Calculated properties

Crystal & Symmetry & lab value & Theory & Remark & Result \\
\hline
RbAu(OH)4 & I222 & - & HSE06 & - & calculated smallest direct gap 4.54 eV \\
Na3VSe4 & Pna21 & - & HSE06 & - & calculated smallest direct gap 1.87 eV \\
B6AsP5 & C222 & - & r²SCAN & - & calculated smallest direct gap 1.40 eV \\
full-Heusler Fe2NbAl & Fm-3m & - & r²SCAN & - & calculated smallest direct gap 0.61 eV \\
Zn3SnPN5 & P21 & - & HSE06 & - & calculated smallest direct gap 2.87 eV; bandgap calculated with spin–orbit coupling (SOC) 2.82 eV \\
Mg3Hf5O13 & R-3 & - & HSE06 & - & calculated smallest direct gap 5.38 eV \\
InS & Cm & InS (Pnnm): smallest direct gap = 2.45 eV (single crystal, 290 K, electroreflectance) & HSE06 & - & calculated smallest direct gap 0.92 eV \\
IrP2O6 & C2/c & - & HSE06 & - & calculated smallest direct gap 3.37 eV; bandgap calculated with spin–orbit coupling (SOC) 3.18 eV \\
Na2Pb5Cl12 & C2/m & - & HSE06 & - & calculated smallest direct gap 3.99 eV; bandgap calculated with spin–orbit coupling (SOC) 3.09 eV \\
Sr3Zr2O6 & Cmc21 & - & r²SCAN & - & calculated smallest direct gap 0.44 eV; bandgap calculated with spin–orbit coupling (SOC) 0.15 eV \\
Cs2Sb2TeS3 & P-1 & - & HSE06 & - & calculated smallest direct gap 1.82 eV; bandgap calculated with spin–orbit coupling (SOC) 1.72 eV \\
Rb2InIrTe2S2 & R-3m & - & HSE06 & - & calculated smallest direct gap 0.75 eV; bandgap calculated with spin–orbit coupling (SOC) 0.37 eV \\
PmCd2F7 & I4/m & - & HSE06 & 4f levels left out & calculated smallest direct gap 6.17 eV; bandgap calculated with spin–orbit coupling (SOC) 6.12 eV \\
Cs3BiO3 & I-43m & - & HSE06 & - & calculated smallest direct gap 3.86 eV; theoretical density 5.19 g cm⁻³ \\
SnGe9 & P-1 & Ge0.9Sn0.1 (alloy, Fd-3m): smallest direct gap = 0.53 eV (film, 59 nm, 82 K, photovoltage spectroscopy) & HSE06 & - & calculated smallest direct gap 0.59 eV; bandgap calculated with spin–orbit coupling (SOC) 0.48 eV \\
Ag2CdSnSe4 & Pc & - & HSE06 & - & calculated smallest direct gap 1.00 eV \\
PmAlO3 & I4/mcm & - & HSE06 & 4f levels left out & calculated smallest direct gap 4.87 eV \\
BeAlAsTe & R3m & - & HSE06+D3 & - & calculated smallest direct gap 3.04 eV; bandgap calculated with spin–orbit coupling (SOC) 2.02 eV; theoretical density 4.55 g cm⁻³; signed distance to the hull of all other phases (positive above) 21 meV atom⁻¹ \\
YBiO4 & I41/a & - & HSE06 & - & calculated smallest direct gap 2.55 eV \\
ZnBe2O3 & I-4m2 & - & HSEsol & - & calculated smallest direct gap 5.10 eV; theoretical density 4.48 g cm⁻³; signed distance to the hull of all other phases (positive above) 96 meV atom⁻¹ \\
AlIrO4 & Cmmm & - & HSE06 & - & calculated smallest direct gap 1.12 eV; theoretical density 8.02 g cm⁻³; signed distance to the hull of all other phases (positive above) 49 meV atom⁻¹ \\
LaTiO2N & I212121 & - & HSE06 & - & calculated smallest direct gap 2.32 eV; bandgap calculated with spin–orbit coupling (SOC) 2.28 eV \\
Ba2LuSi2O6F3 & P4/mmm & - & HSE06 & - & calculated smallest direct gap 6.38 eV; bandgap calculated with spin–orbit coupling (SOC) 5.78 eV \\
Sr3TeO6 & P21/c & - & HSE06 & - & calculated smallest direct gap 5.42 eV; bandgap calculated with spin–orbit coupling (SOC) 5.23 eV; theoretical density 5.44 g cm⁻³; signed distance to the hull of all other phases (positive above) -174 meV atom⁻¹ \\
CaSnGeO5 & C2/c & - & HSE06 & - & calculated smallest direct gap 4.54 eV; bandgap calculated with spin–orbit coupling (SOC) 4.53 eV; theoretical density 5.01 g cm⁻³; signed distance to the hull of all other phases (positive above) -16 meV atom⁻¹ \\
SnGe4Si3 & I-42m & - & HSE06 & - & calculated smallest direct gap 1.06 eV; bandgap calculated with spin–orbit coupling (SOC) 0.89 eV \\
Cs4K3Mg6F19 & I4/mmm & - & HSE06 & - & calculated smallest direct gap 8.80 eV \\
NdAlO3 & Imma & - & HSE06 & 4f levels left out & calculated smallest direct gap 5.27 eV \\
Mo2O3 & Pbcn & - & HSE06 & - & calculated smallest direct gap 1.82 eV; theoretical density 7.55 g cm⁻³ \\
Ba4Sb2O & Pcca & - & HSE06 & - & calculated smallest direct gap 1.01 eV \\
LiNbO3-type MgTiO3 & - & MgTiO3 (geikielite, R-3): band gap = 3.7 eV & HSE06 & - & calculated smallest direct gap 5.31 eV \\
MgGa3GeP5 & I-42d & - & HSE06 & - & calculated smallest direct gap 2.19 eV; bandgap calculated with spin–orbit coupling (SOC) 2.17 eV \\